compound & symmetry & system & expt. & method & result \\
\hline
ordered GdNiSn$_{0.5}$Ge$_{0.5}$ & P$\bar{6}$m2 & superlattice, 1/1 stacking & - & SCAN+rVV10 & density of states within about 0.4 eV of the Fermi level 0.637 states/eV per atom; spin polarisation near the Fermi level 2.38 %; largest spin moment on one atom 6.913 μB \\
Ag$_3$Sn & I4/mmm & - & Ag3Sn (Pmmn): volume = 18.49 Å³/atom (diffraction) & DFT (r2SCAN) & volume 19 Å³ per atom \\
Cu$_3$Ag$_3$Al$_2$ & P2$_1$/m & superlattice, 2/2 stacking & - & hybrid DFT (HSE06) & calculated band gap 0.0 eV \\
CoPdGe$_2$ & Pmc2$_1$ & superlattice, 1/1 stacking & - & DFT (LDA) & density of states within about 0.4 eV of the Fermi level 0.387 states/eV per atom \\
CaLaCu$_2$Si$_2$Ge$_2$ & Cm & superlattice, 2/2 stacking & - & DFT (r2SCAN) & mean distance from Si to its 3 nearest neighbours 2.406 Å; mean distance from Ge to its 3 nearest neighbours 2.461 Å \\
Ti$_2$GaZn$_3$ & R$\bar{3}$m & - & - & hybrid DFT (HSE06) & volume 15 Å³ per atom \\
AuAlSn & Pmmn & superlattice, 2/2 stacking & - & SevenNet-l3i5 (machine-learned potential) & formation energy -0.2 eV per atom \\
BSe & - & 2D form, 180°-twisted bilayer with Se in the hollow position & - & DFT (LDA) & binding energy of the two layers 0.107 J/m² \\
cubic perovskite YAlO$_3$ & Pm$\bar{3}$m & - & YAlO3 (Pnma): refractive index = 1.95 (single crystal, at 370 nm, Ce-activated) & rSCAN & onset of strong absorption (10 per μm) 5.242 eV; reflectance at 589 nm 12.47 %; refractive index at 589 nm 2.092; extinction coefficient at 589 nm 0.000; refractive index at 193 nm 2.699; extinction coefficient at 193 nm 1.276 \\
ordered HfV$_2$As$_{0.5}$P$_{0.5}$ & Amm2 & superlattice, 1/1 stacking & - & r2SCAN-L & density of states within about 0.4 eV of the Fermi level 0.583 states/eV per atom \\
CaMgGeSiN$_4$ & I$\bar{4}$ & superlattice, 1/1 stacking & - & revTPSS & hole mass (harmonic mean over directions) 1.393 m_e \\
ordered Ru$_2$Si$_{0.5}$Ge$_{0.5}$ & Pmc2$_1$ & superlattice, 1/1 stacking & - & DFT (PBEsol) & bulk modulus 273 GPa \\